DFT results

Calculations on Ge₂SbScTe₅ (P3m1) with GLLB-SC yield a computed band gap of 0.71 eV.
With GGA-PBEsol, we obtain for LaPtSb (F4̄3m) (remark: doubtful: the gap is so narrow that the bands may be inverted) an effective mass of electrons of 0.03 m0.
With PBE0@PBE, we obtain for Al3BiAs2O12 (C2) a computed direct gap E_g,dir of 4.264 eV.
With r²SCAN, we obtain for ordered Ga₀.₇₅Al₀.₂₅Sb (Cc) (remark: doubtful: it includes the strain energy of another functional's geometry) an energy relative to the Pm ordering of -0.058 meV/atom.
Calculations on a sheet of MoSe2 (+2.4% uniaxial strain in its plane, at right angles to a shortest lattice vector) with GGA-PBE yield a strain energy per atom of 5.452 meV/atom and a σ_2D (uniaxial, tensile positive) of 2.320 N/m.
Calculations on InB₃N₄ (Imm2) with PET-OMat-S+D3(BJ) (machine-learned potential) (remark: without LO-TO splitting) yield a highest-frequency Γ mode without LO–TO splitting of 1612 cm⁻¹.
Calculations on Al₂SiO₅ (Cmcm) with HSE06@PBE yield a computed direct gap E_g,dir of 7.656 eV. As measured, Al2SiO5 (Pnma) has a band gap of 9.1 eV (single crystal, XPS valence edge plus core-level electron energy loss onset).
With GGA-PBEsol, we obtain for CsCl-type FeCo a lattice parameter a of 2.799 Å, a crystal density of 8.691 g/cc and a mean NN distance of 2.424 Å. In experiments on it, a = 2.86 Å (wairauite) and the density is 8.2 g/cm³ (wairauite).
With r²SCAN, we obtain for YNbO4 (Cmmm) a distance from Nb to its farthest first-shell neighbor of 2.053 Å.
Calculations on zinc-blende InP (F-43m) (-3% uniaxial strain along [110]) with GGA-PBE yield an average volume per atom of 26.1 A^3/atom. Measurements on unstrained InP (F-43m) find a volume of 25.41 Å³/atom (diffraction).
With PBE+D3(BJ), we obtain for ordered MoS₀.₅Se₁.₅ (P3̄m1) a lattice parameter a of 3.244 Å, a c of 25.14 Å, a crystal density of 6.678 g/cc, a mean NN distance of 2.486 Å, a shortest Mo–neighbor distance in the first coordination shell of 2.412 Å and a distance from Mo to its farthest first-shell neighbor of 2.529 Å.
Calculations on a sheet of CNH6F with GLLB-SC yield a computed direct gap E_g,dir of 11.33 eV.
Calculations on Hf5Al2C3 (R-3m) (-1.2% biaxial strain in the (0001) plane) with GGA-PBEsol yield a computed band gap of 0.00 eV.
Calculations on CaZn₂Si₂ (P4/nmm) with GGA-PBEsol yield a ΔH_f of -0.30 eV per atom.
With r²SCAN, we obtain for CrNbN2 (R-3m) (at 20 GPa) (remark: doubtful: it relaxed to a cell whose proportions differ from the given one's by over 8%) a mean density of states in a window of roughly ±0.2 eV centred on E_F of 0.486 states/eV per atom, an average v_F of 4.362 10⁵ m/s, a spin polarisation in the vicinity of the Fermi level of 40.16 % and a max. atomic spin moment m_s of 2.599 μ_B.
Calculations on In3Cu3Sb2 (Pmm2) with LDA yield a mean density of states in a window of roughly ±0.2 eV centred on E_F of 0.430 states/eV per atom.